Calculated properties

Q: What does revPBE give for Li₄MoFe₃P₄ (Amm2, no. 38) ((100) biaxial strain, ε = -3%)?
A: The DOS within ~0.4 eV of E_F is 0.490 states/eV per atom, the degree of spin polarisation around E_F is -30.62 % and the highest spin magnetic moment among all atomic sites is 1.343 μB.

Task: estimate the MACE-MPA-0 (machine-learned potential) result for NaBa4Bi3O (I4/mcm).
Answer: lowest ω_opt(Γ) (< 0 if imaginary) 31.69 1/cm

Task: estimate the GGA-PBEsol result for SnSi₂ (P3m1, no. 156) ((0001) biaxial strain, ε = -2.4%).
Answer: calculated energy gap 0.00 eV

Task: estimate the GGA-PBEsol result for TiBiFe₂O₆ (R3, no. 146) (remark: not the ground state).
Answer: formation enthalpy -1.67 eV per atom

Task: estimate the GGA-PBEsol result for HfSnO₄ (Cmmm, no. 65) (uniaxial strain ∥ [100]: +2.4%, transverse dimensions constant) (remark: without LO-TO splitting).
Answer: highest optical phonon frequency at Γ 738 1/cm

Q: What does GW (G₀W₀@PBE) give for rhombohedral Bi₂Se₃?
A: The calculated energy gap is 0.41 eV.
Measurements on it find a band gap of 0.3 eV (quintuple-layer structure, ARPES).

Q: What does rev-vdW-DF2 give for AlB2P3 (Cmcm)?
A: The volume per atom is 17.9 Å^3/atom.

Q: What does GGA-PBEsol give for Ga₅P₃As₂ (R3m, no. 160) (ε_[0001] = -1%, uniaxial)?
A: The volume per atom is 21.0 Å^3/atom.

Task: estimate the RPBE result for Ag₂GaAlO₄ (C2/m, no. 12) (remark: doubtful: the gap is so narrow that the bands may be inverted).
Answer: hole effective mass m_h* harmonically averaged over directions 1.176 m_e

Task: estimate the GGA-PBE result for ZrTiCo₂Si₄ (Pm, no. 6) ((100) biaxial strain, ε = +3%).
Answer: calculated energy gap 0.00 eV

Task: estimate the GGA-PBE result for HfNbC₂ (R3̄m, no. 166).
Answer: ρλ perpendicular to the c-axis 11.19 10⁻¹⁶ Ω m² and out-of-plane (c-axis) ρλ product 9.834 10⁻¹⁶ Ω m²

Task: estimate the r²SCAN result for an ultrathin sheet of TaNbO₂Se₂.
Answer: electron affinity (EA) 6.02 eV